CH3EuO7S (P43): calculated and measured properties

Volume
- expt.: 10.66 Å³/atom (296 K, diffraction)
- expt.: 10.66 Å³/atom (296 K, diffraction)
- calculated, r2SCAN+rVV10: 10.52 Å³/atom